Computed values

We ran PBEsol on cubic RbCl (Pm-3m) (biaxial ε∥ = +3%, (111) plane) and found that its lowest optical phonon at the zone centre (negative if imaginary) is 75.97 cm⁻¹, its mean electronic relative permittivity is 2.696, its long-wavelength refractive index (mean over directions) is 1.642 and its birefringence (extraordinary less ordinary index) is 0.006. In the lab, unstrained RbCl (Fm-3m) shows a refractive index of 1.465 (at 10000 nm). In the lab, unstrained RbCl (NaCl structure, Fm-3m) shows an electronic permittivity of 2.19 (square of refractive index). When PbGeP2 (P3m1) is calculated with PBE+D3(BJ), the lowest optical phonon at the zone centre (negative if imaginary) is 45.26 cm⁻¹. We ran MACE-MPA-0 (machine-learned potential) on MgCd2Zn3O6 (P3m1) and found that its lowest optical phonon at the zone centre (negative if imaginary) is 33.71 cm⁻¹. When monoclinic Ag5CuIn2 (Pm) is calculated with PET-MAD-S 1.6 (machine-learned potential), the lowest optical phonon at the zone centre (negative if imaginary) is 69.77 cm⁻¹. When graphite (C) (P63/mmc) (biaxial ε∥ = -0.8%, (0001) plane) is calculated with GFN1-xTB (tight binding), the lowest optical phonon at the zone centre (negative if imaginary) is 22.97 cm⁻¹. We ran PBEsol on hexagonal La2O3 (biaxial ε∥ = +0.75%, (10-10) plane) and found that its lowest optical phonon at the zone centre (negative if imaginary) is 102.3 cm⁻¹, its mean electronic relative permittivity is 4.857 and its long-wavelength refractive index (mean over directions) is 2.204. Measurements on unstrained La2O3 (P-3m1) find an electronic permittivity of 4 (from refractive index squared) and a refractive index of 1.89 (at 2000 nm). When HgZnSTe (P3m1) is calculated with LDA, the lowest optical phonon at the zone centre (negative if imaginary) is 30.07 cm⁻¹. When monoclinic HfTi7Si7Ge (Pm) is calculated with PET-OMat-S (machine-learned potential), the lowest optical phonon at the zone centre (negative if imaginary) is 102.8 cm⁻¹. When orthorhombic InGaAlP3 (Imm2) is calculated with PET-OMat-S (machine-learned potential), the lowest optical phonon at the zone centre (negative if imaginary) is 74.88 cm⁻¹. We ran PBE on InGa5P6 (Cm) (+1.5% biaxial strain in the (001) plane) and found that its lowest optical phonon at the zone centre (negative if imaginary) is 60.50 cm⁻¹. We ran PBEsol on hexagonal LiO (P63/mmc) and found that its lowest optical phonon at the zone centre (negative if imaginary) is 134.4 cm⁻¹, its mean electronic relative permittivity is 3.209, its long-wavelength refractive index (mean over directions) is 1.791 and its birefringence (extraordinary less ordinary index) is 0.335. When trigonal Rb4PtPdC4 (P-3m1) is calculated with revPBE, the lowest optical phonon at the zone centre (negative if imaginary) is 38.92 cm⁻¹. When trigonal SbGaN2 (P3m1) is calculated with PET-OMat-S (machine-learned potential), the lowest optical phonon at the zone centre (negative if imaginary) is 61.82 cm⁻¹. When rhombohedral AgAlSSe (R3m) (+3% biaxial strain in (0001), no Poisson relaxation) is calculated with PBEsol, the lowest optical phonon at the zone centre (negative if imaginary) is 49.98 cm⁻¹. When trigonal Sn2SbAuTe5 (P3m1) is calculated with SevenNet-l3i5 (machine-learned potential), the lowest optical phonon at the zone centre (negative if imaginary) is -28.79 cm⁻¹. When alpha-cristobalite SiO2 (P41212) is calculated with PBEsol, the lowest optical phonon at the zone centre (negative if imaginary) is 45.22 cm⁻¹, the mean electronic relative permittivity is 2.254, the long-wavelength refractive index (mean over directions) is 1.501 and the birefringence (extraordinary less ordinary index) is -0.004. Experimentally, SiO2 (P41212) has an electronic permittivity of 2.2 (along c), a refractive index of 1.487 (low-cristobalite, at 589 nm, 298 K, synthetic, mean index, white light, immersion) and a size of the birefringence of 0.003 (α-cristobalite, single crystal, average value for the natural mineral).